Within DFT (PBEsol), MnCdZnO3 (space group P-3m1, No. 164) (remark: not the ground state) is found to have a DOS within ~0.4 eV of EF of 0.258 states/eV per atom, a spin polarisation in the vicinity of the Fermi level of 89.89 % and a largest local spin magnetic moment μ_spin of 4.229 μ_B. Within PET-OMAD-S (machine-learned potential), Mg2SeTe (space group R-3m) is found to have a θD from elastic constants of 319.5 K. Within DFT (r2SCAN), ZrVNiSi3 (space group Amm2, No. 38) is found to have an atomic volume of 14.5 Å3/atom. magnesium telluride (MgTe) (space group R3m, No. 160) (+1% (0001) biaxial strain) was studied in PET-OMat-S (machine-learned potential), where its atomic volume equals 34.9 Å3/atom. In the lab, unstrained MgTe (P63mc) shows a volume of 32.42 Å³/atom (diffraction). Within r²SCAN+rVV10, TiCu2Pd (space group P4/mmm, No. 123) (remark: doubtful: the cell and its end members may not have kept one structure) is found to have a mixing enthalpy with respect to Pm-3m TiPd3 and Pm-3m TiCu3 of 8.282 meV/atom. HfAuAl (space group P-6m2, No. 187) was studied in r²SCAN+rVV10, where its theoretical band-gap energy equals 0.00 eV. Within DFT (LDA), Ag2LiRhH6 (space group P-3m1, No. 164) is found to have a K0 of 46 GPa. MgZn5S3Se3 (space group P3m1, No. 156) was studied in r²SCAN-L, where its theoretical smallest direct gap equals 1.953 eV. Within SevenNet-0+D3(BJ) (machine-learned potential), BaRhPO6 (space group P312, No. 149) is found to have a lowest zone-center optical phonon frequency (negative if imaginary) of 97.08 cm-1. Within r²SCAN-L, Cu2SiS3 (space group Cmc21, No. 36) (+2.25% (010) biaxial strain) is found to have an E_strained − E_unstrained of 7.738 meV/atom and an average in-plane normal stress (+ tensile, − compressive) of 3.164 GPa. Within DFT (r2SCAN), CsNa2RhCl6 (space group R-3, No. 148) (at a pressure of 4 GPa) is found to have an atomic volume of 25.0 Å3/atom. ordered Sn0.5Si0.5Se2 (space group I-4, No. 82) was studied in rev-vdW-DF2 (remark: doubtful), where its CBM effective mass equals 0.53 m_0.